{"formula": "rocksalt scandium mononitride", "sg": "Fm3̄m", "xc": "DFT-PBEsol", "remark": "without LO-TO splitting", "maximum zone-center phonon frequency (no LO-TO splitting) [1/cm]": 305, "measured": "ScN (Fm-3m): highest zone-centre phonon = 340.7 cm⁻¹ (film, spectroscopic ellipsometry)"}
{"formula": "hafnium diboride", "sg": "P6/mmm", "case": "on the lattice of AlB2", "xc": "CHGNet 0.3.0 (machine-learned potential)", "remark": "without LO-TO splitting", "maximum zone-center phonon frequency (no LO-TO splitting) [1/cm]": 601}
{"formula": "beta-cuprous chloride", "case": "+0.8% uniaxial strain along [1-100]", "xc": "GFN1-xTB (tight binding)", "remark": "without LO-TO splitting", "maximum zone-center phonon frequency (no LO-TO splitting) [1/cm]": 255, "measured": "unstrained CuCl (F-43m): highest zone-centre phonon = 166 cm⁻¹ (4.2 K, inelastic neutron scattering)"}
{"formula": "zincblende gallium(III) arsenide", "sg": "F4̄3m", "xc": "DFT-r2SCAN", "remark": "without LO-TO splitting", "maximum zone-center phonon frequency (no LO-TO splitting) [1/cm]": 270, "measured": "highest zone-centre phonon = 269 cm⁻¹ (far-infrared ellipsometry)"}
{"formula": "potassium zinc indium hydride (KZnInH₆)", "sg": "P6̄m2", "xc": "DFT-PBEsol", "remark": "without LO-TO splitting", "maximum zone-center phonon frequency (no LO-TO splitting) [1/cm]": 1742}
{"formula": "LiH₂N", "sg": "Pccn", "xc": "PBE+D3(BJ)", "remark": "without LO-TO splitting", "maximum zone-center phonon frequency (no LO-TO splitting) [1/cm]": 3358, "measured": "LiH2N (I-4): highest zone-centre phonon = 3332 cm⁻¹ (asymmetric N-H stretch)"}
{"formula": "lithium palladium arsenide (LiPd₂As)", "sg": "Fm3̄m", "xc": "PBE+rVV10L", "remark": "without LO-TO splitting", "maximum zone-center phonon frequency (no LO-TO splitting) [1/cm]": 358}
{"formula": "calcium bismuth tantalum oxide (Ca₂BiTaO₆)", "sg": "P4/mmm", "xc": "r2SCAN+rVV10", "remark": "without LO-TO splitting", "maximum zone-center phonon frequency (no LO-TO splitting) [1/cm]": 785}
{"formula": "InGaPAs", "sg": "R3m", "xc": "DFT-PBEsol", "remark": "without LO-TO splitting", "maximum zone-center phonon frequency (no LO-TO splitting) [1/cm]": 315}
{"formula": "BaTiTe2H2", "sg": "Pmm2", "xc": "PET-OMat-S (machine-learned potential)", "remark": "without LO-TO splitting", "maximum zone-center phonon frequency (no LO-TO splitting) [1/cm]": 1292}
{"formula": "TaNb3VN5", "sg": "Cm", "xc": "PET-OMat-S (machine-learned potential)", "remark": "without LO-TO splitting", "maximum zone-center phonon frequency (no LO-TO splitting) [1/cm]": 658}
{"formula": "MoSSe", "case": "isolated sheet, +2.4% biaxial strain in its plane", "xc": "PET-OMAD-S (machine-learned potential)", "remark": "without LO-TO splitting", "maximum zone-center phonon frequency (no LO-TO splitting) [1/cm]": 418}
{"formula": "B₆N₅Sb", "sg": "P6̄2m", "xc": "GFN1-xTB (tight binding)", "remark": "without LO-TO splitting", "maximum zone-center phonon frequency (no LO-TO splitting) [1/cm]": 1384}
{"formula": "zinc cadmium oxide (Zn₂CdO₃)", "sg": "Cmc2₁", "xc": "PET-OMat-S+D3(BJ) (machine-learned potential)", "remark": "without LO-TO splitting", "maximum zone-center phonon frequency (no LO-TO splitting) [1/cm]": 518}
{"formula": "beta′-AuZn", "xc": "DFT-PBE", "remark": "without LO-TO splitting", "maximum zone-center phonon frequency (no LO-TO splitting) [1/cm]": 131}
{"formula": "beta-PbO2", "sg": "P42/mnm", "case": "+1.6% uniaxial strain along [110]", "xc": "PET-OMat-S (machine-learned potential)", "remark": "without LO-TO splitting", "maximum zone-center phonon frequency (no LO-TO splitting) [1/cm]": 561, "measured": "unstrained PbO2 (P42/mnm): highest zone-centre phonon = 653 cm⁻¹ (Raman)"}
{"formula": "zirconium oxide", "sg": "Pca2₁", "case": "+1.6% uniaxial strain along [001]", "xc": "DFT-PBE", "remark": "without LO-TO splitting", "maximum zone-center phonon frequency (no LO-TO splitting) [1/cm]": 696, "measured": "unstrained ZrO2 (monoclinic, P21/c): highest zone-centre phonon = 757 cm⁻¹ (highest Raman-active mode, Raman spectroscopy)"}
{"formula": "aluminium nitride", "sg": "F4̄3m", "case": "-2% biaxial strain in the (111) plane", "xc": "vdW-DF-C09", "remark": "without LO-TO splitting", "maximum zone-center phonon frequency (no LO-TO splitting) [1/cm]": 688, "measured": "AlN (F-43m): highest zone-centre phonon = 646 cm⁻¹ (film, infrared spectroscopic ellipsometry)"}
{"formula": "Al₄N₃P", "sg": "Amm2", "xc": "DFT-PBEsol", "remark": "without LO-TO splitting", "maximum zone-center phonon frequency (no LO-TO splitting) [1/cm]": 662}
{"formula": "lanthanum hexaboride", "sg": "Pm3̄m", "case": "at 10 GPa", "xc": "PET-MAD-S 1.6 (machine-learned potential)", "remark": "without LO-TO splitting", "maximum zone-center phonon frequency (no LO-TO splitting) [1/cm]": 1177, "measured": "LaB6 (Pm-3m) at ambient pressure: highest zone-centre phonon = 1242 cm⁻¹ (A1g mode, Raman)"}
{"formula": "Mg3CdS4", "sg": "P-43m", "case": "-3% biaxial strain in the (111) plane", "xc": "DFT-PBEsol", "remark": "without LO-TO splitting", "maximum zone-center phonon frequency (no LO-TO splitting) [1/cm]": 365}
{"formula": "orthorhombic lead difluoride", "case": "+1% biaxial strain in the (010) plane, other dimensions held", "xc": "DFT-PBEsol", "remark": "without LO-TO splitting", "maximum zone-center phonon frequency (no LO-TO splitting) [1/cm]": 346, "measured": "unstrained PbF2 (Fm-3m): highest zone-centre phonon = 257 cm⁻¹ (300 K, Raman scattering)"}
{"formula": "potassium gold iron hydride (K₂AuFeH₆)", "sg": "P4/mmm", "xc": "PET-OMat-S (machine-learned potential)", "remark": "without LO-TO splitting", "maximum zone-center phonon frequency (no LO-TO splitting) [1/cm]": 1598}
{"formula": "alpha-mercuric sulfide", "xc": "PET-OMat-S+D3(BJ) (machine-learned potential)", "remark": "without LO-TO splitting", "maximum zone-center phonon frequency (no LO-TO splitting) [1/cm]": 320, "measured": "highest zone-centre phonon = 347.6 cm⁻¹ (cinnabar, powder, Raman spectroscopy)"}